DFT results

Crystal & Space group & System & Theory & Remark & Result & experimental value \\
\hline
CaGe2O5 & P-1 & H substituting for O (site 1 of 5), 1 in 20 & GAM & - & net spin magnetisation per cell 0.999 Bohr magnetons; largest local magnetic moment (spin contribution) 0.278 Bohr magnetons & - \\
rhombohedral InScTe$_2$ & R3m & - & DFT-PBEsol & - & mean atomic volume 29.2 Å³/atom & - \\
monoclinic W$_2$As$_3$ & C2/m & Co$_{W}$ defect (6-fold site), 1-in-12 replacement & r²SCAN+rVV10 & - & D(E) averaged from about 0.4 eV below to about 0.4 eV above E$_F$ 0.349 states/eV per atom & - \\
Tl2ZrBr6 & - & (001) film, about 12 Å thick (on the ordered crystal's own axes), with Cl for the outermost Br & DFT-PBEsol & - & CBM depth below vacuum 4.06 eV & - \\
HfGe2SiO8 & Pm & - & DFT-HSE06 & - & calculated largest spacing between adjacent energy levels near the Fermi level 3.694 eV; calculated HOMO-LUMO gap 3.694 eV & - \\
tetragonal TlLi$_2$I$_2$Cl & I$\bar{4}$2m & - & DFT-PBEsol & - & ⟨ε$_∞$⟩ 4.145; long-wavelength index of refraction (isotropic average) 2.036 & - \\
(110) L21 InAu$_2$Th surface & - & film 7.5 angstroms in thickness & DFT-HSE06 & - & calculated E$_{gap}$ 0.00 eV & - \\
rhombohedral Sn$_2$Ca & R$\bar{3}$m & - & DFT-r2SCAN & - & ΔH$_f$ -0.53 eV per atom & - \\
Cd3Zn4SSe6 & Cm & Sb substituting for Zn (site 3 of 4), 1 in 12 & DFT-HSE06 & doubtful: a missing or small moment may come from starting with too little spin, or none & calculated largest spacing between adjacent energy levels near the Fermi level 1.262 eV; calculated HOMO-LUMO gap 0.000 eV & - \\
(11$\bar{2}$0) trigonal CoIrSrO$_6$ surface & P312 & film 10.1 angstroms in thickness & DFT-PBEsol & - & vacuum work function 5.77 eV & - \\
monoclinic RhBa$_4$O & P2/m & - & DFT-r2SCAN & - & D(E) averaged from about 0.4 eV below to about 0.4 eV above E$_F$ 0.594 states/eV per atom & - \\
tetragonal ZrHf$_4$CN$_4$ & I4mm & C$_{i}^{0}$ defect, 50-atom host supercell, chemical potentials taken from the elemental phases & AM05 & doubtful: it includes the strain energy of another functional's geometry & energy of formation 4.10 eV & - \\
monoclinic ordered Hf$_{0.5}$Zr$_{0.5}$S$_{1.75}$Se$_{0.25}$ & Cm & ultrathin sheet, number of layers: 2 & rev-vdW-DF2 & - & CBM depth below vacuum 5.44 eV & - \\
cubic Cu$_4$AuHf & F$\bar{4}$3m & Sc$_{Hf}$ defect, 1-in-4 replacement & HISS & - & D(E) averaged from about 0.4 eV below to about 0.4 eV above E$_F$ 0.318 states/eV per atom & - \\
(10$\bar{1}$0) trigonal Al$_2$GaScO$_6$ surface & P$\bar{3}$m1 & film 8.2 angstroms in thickness & DFT-r2SCAN & - & CBM depth below vacuum 3.38 eV & - \\
ZrRh2 & Pnma & (100) surface, 5.5 Å film & DFT-PBEsol & - & E$_{surf}$ 2.32 J m⁻² & - \\
Ru2Ge3 & P-4c2 & - & DFT-PBEsol & - & mean atomic volume 15.0 Å³/atom & volume 14.76 Å³/atom (diffraction) \\
tetragonal HfSc$_{14}$Mg & P4/mmm & Va$_{Sc}^{0}$ defect (site 4 of 5), periodic cell with 32 atoms & DFT-r2SCAN & - & mean outward NN displacement Δr around the defect 0.005 angstrom; maximum host-atom displacement Δr$_{max}$ 0.107 angstrom & - \\
tetragonal AlRh$_3$ & I4/mmm & Ge$_{Al}$ defect, 1-in-8 replacement & DFT-r2SCAN & - & unit-cell parameter a 3.844 angstrom; unit-cell edge length c 7.408 angstrom; average distance from the dopant site to its 12 nearest neighbors 2.692 angstrom; volumetric strain based on volume per atom 0.130 % & - \\
MgSc3Au2 & Pmc21 & Sn substituting for Mg, 1 in 4 & DFT-r2SCAN & - & energy of substitution -0.19 eV & - \\
trigonal InNiLa & P31m & Cd$_{In}$ defect, 1-in-9 replacement & r²SCAN+SOC & - & D(E) averaged from about 0.4 eV below to about 0.4 eV above E$_F$ 0.694 states/eV per atom & - \\
monoclinic Ga$_3$In$_2$P$_3$S$_3$ & Pm & Va$_{Ga}^{0}$ defect (next to 3 P and 1 S), 33-atom host supercell, chemical potentials taken from the elemental phases & DFT-r2SCAN & - & energy of formation 4.37 eV & - \\
InAl3Sb4 & Cm & (010) surface, 6.6 Å film & HSE12 & - & calculated lowest direct bandgap 0.929 eV & - \\
two-layer pseudowollastonite (CaSiO$_3$) & - & Ag$_{Ca}$ defect (site 2 of 2), 1-in-6 replacement & optB88-vdW & - & net spin magnetisation per cell 1 Bohr magnetons; largest local magnetic moment (spin contribution) 0.451 Bohr magnetons & - \\